We ran MACE-MPA-0 (machine-learned potential) on SnGe₂SiO₈ (space group Cmmm) and found that its arithmetic mean of the Voigt and Reuss shear moduli is 129.3 GPa, its modulus of elasticity (Hill average) is 322.2 GPa, its Poisson's ratio (Voigt–Reuss–Hill average) is 0.246, its longitudinal wave velocity of the polycrystalline aggregate is 8.106 km/s, its S-wave velocity of the polycrystalline material is 4.703 km/s and its elastic-constant Debye temperature TD is 722.5 K.
We ran PET-OMat-S (machine-learned potential) on ZrSi₅C₆ (space group P3m1) and found that its ΔEf is -0.1 eV per atom.
We ran PET-OMat-S (machine-learned potential) on Sc2In3BN6 (space group Cm) and found that its volume is 14 Å^3/atom.
When NiHI (space group P6₃/mmc) ([0001] axis strained uniaxially by +0.75%) is calculated with DFT (LDA) (remark: doubtful), the D(E) averaged from about 0.2 eV below to about 0.2 eV above EF is 0.510 states/eV per atom.
We ran DFT-r2SCAN on RbAu (space group Pm-3m) and found that its harmonic mean of the directional hole effective masses is 0.186 mₑ.
When Cr₃Zn₉Tl (space group Fmm2) is calculated with DFT-PBE, the length of lattice vector a is 13.11 Å, the b is 13.28 Å and the cell length c is 9.330 Å.
When VMoN2 (space group P-3m1) (+1.5% biaxial strain in the (0001) plane) is calculated with WC, the D(E) averaged from about 0.2 eV below to about 0.2 eV above EF is 0.484 states/eV per atom, the average electron speed at the Fermi level is 4.768 10⁵ m/s, the strain energy Es is 8.683 meV atom⁻¹ and the mean biaxial stress (tension positive) is 10.20 GPa.
We ran rev-vdW-DF2 on SbBAs₂ (space group P-3m1) and found that its theoretical density is 5.981 g/cm^3, its mean nearest-neighbour (NN) spacing is 2.321 Å, its length of lattice vector a is 3.593 Å, its cell length c is 14.03 Å and its ⟨dNN⟩ (As site, 3-fold coordination) is 2.436 Å.
When MgSiP2 (space group Pna21) is calculated with DFT-PBEsol, the effective mass of electrons is 0.54 mₑ.
When Fe₂Pt₃Ni₃ (space group P4mm) (under biaxial strain of -2% in the (001) plane) is calculated with DFT-PBEsol, the D(E) averaged from about 0.2 eV below to about 0.2 eV above EF is 0.920 states/eV per atom, the spin polarization ratio near the Fermi energy is -55.77 %, the maximum atom-resolved spin moment is 2.995 Bohr magnetons, the strain energy Es is 9.925 meV atom⁻¹ and the mean biaxial stress (tension positive) is -6.425 GPa.
When ZnSnS₂ (space group P-6m2) (at 1 GPa) is calculated with DFT (LDA), the calculated bandgap energy is 0.3 eV.
We ran MACE-MPA-0 (machine-learned potential) on ScIn₂N₃ (space group Cmc2₁) ([001] axis strained uniaxially by +0.5%) and found that its strain energy Es is 0.150 meV atom⁻¹ and its uniaxial stress σ (positive in tension) is 0.617 GPa.
When Ge₃Si₃N₈ (space group P-6) is calculated with DFT-PBEsol, the length of lattice vector a is 7.864 Å, the cell length c is 3.006 Å, the theoretical density is 4.272 g/cm^3 and the mean nearest-neighbour (NN) spacing is 1.772 Å.
When YScIn₂O₆ (space group R3) is calculated with mBJ, the effective mass of electrons is 0.46 mₑ.
We ran DFT-r2SCAN on CoCu (space group C2/m) (ordered variant in R-3m) and found that its D(E) averaged from about 0.4 eV below to about 0.4 eV above EF is 0.579 states/eV per atom, its spin polarization ratio near the Fermi energy is -50.73 % and its maximum atom-resolved spin moment is 1.892 Bohr magnetons.
We ran DFT-r2SCAN on H₂ZnSO₅ (space group P-1) (under biaxial strain of -2.4% in the (100) plane) and found that its longest Zn bond length in the first coordination shell is 2.204 Å and its strain along the (100) plane normal is 2.014 %.
When hexagonal PtPb (under biaxial strain of +1% in the (10-10) plane) is calculated with LAK, the D(E) averaged from about 0.2 eV below to about 0.2 eV above EF is 0.500 states/eV per atom, the average electron speed at the Fermi level is 7.543 10⁵ m/s, the strain energy Es is 1.659 meV atom⁻¹ and the mean biaxial stress (tension positive) is 1.130 GPa.
We ran vdW-DF-C09 on IrO₂ (space group Pa-3) and found that its longitudinal wave velocity of the polycrystalline aggregate is 6.419 km/s, its S-wave velocity of the polycrystalline material is 3.404 km/s and its elastic-constant Debye temperature TD is 532.8 K.
When FePdNiPt (space group P4/mmm) ((001) biaxial strain, ε∥ = +2.4%, ε⊥ = 0) is calculated with MACE-MPA-0 (machine-learned potential), the strain energy Es is 20.36 meV atom⁻¹ and the mean biaxial stress (tension positive) is 9.266 GPa.
When TaTiO4 (space group P-421m) is calculated with DFT-PBEsol, the net magnetic moment μ is 0.1 μB/atom.
We ran MACE-MPA-0 (machine-learned potential) on Ta₂O₅ (space group Pmmn) (at 10 GPa) and found that its volume is 14 Å^3/atom. As measured, Ta2O5 (Pmmm) at ambient pressure has a volume of 12.73 Å³/atom (diffraction).
We ran PBE+U on tetragonal ZnF₂ and found that its volume is 12 Å^3/atom. Measurements on it find a volume of 11.55 Å³/atom (diffraction).
We ran MACE-MPA-0 (machine-learned potential) on B2NP (space group R3m) and found that its incompressibility is 218 GPa.
When hexagonal close-packed Ir (at 15 GPa) is calculated with MEAM (force field) (remark: without LO-TO splitting), the highest Γ-point phonon frequency is 297 1/cm.